DFT results

formula; space group; system; theory; atomic volume [Å³ per atom]; experiment
ordered In₀.₈Ga₀.₂As; R3m, rhombohedral; P = 1 GPa; PET-MAD-S 1.6 (machine-learned potential); 26.9; -
CuGaSi; P4/nmm, tetragonal; -; PET-MAD-S 1.6 (machine-learned potential); 15.6; -
Cu3Au-type TiPt₃; -; biaxial ε∥ = +2.4%, (001) plane; MACE-MPA-0 (machine-learned potential); 15.7; unstrained TiPt3 (Pm-3m): volume 14.80 Å³/atom (diffraction)
WFeCu2Sb2; P4mm; +4.5% uniaxial strain along [110]; PET-OMat-S (machine-learned potential); 16.9; -
RbAu₅; P6/mmm, hexagonal; -; GGA-PBEsol; 21.4; volume 21.30 Å³/atom (diffraction)
ordered GaTe₀.₇₅Se₀.₂₅; P3m1, trigonal; +1% axial strain in the [0001] direction; r²SCAN+D3(BJ); 29.2; -
ordered MoSe₀.₇₅Te₁.₂₅; Pm, monoclinic; biaxial ε∥ = +2%, (001) plane; PBE+D3(BJ); 23.2; -
ZrGe₂SiO₈; C2, monoclinic; -; rigid-ion Morse (force field); 19.4; -
BaCaZr₂O₆; Cmmm, orthorhombic; -; GGA-PBE; 14.4; -
ordered GaP₀.₆As₀.₄; R3m, rhombohedral; -; GGA-PBE; 22.0; -
ordered Sc₀.₅Al₀.₅N; P6̄m2, hexagonal; -; r²SCAN+rVV10; 11.6; -
NaLiO; P6₃/mmc, hexagonal; -; optB88-vdW; 10.8; -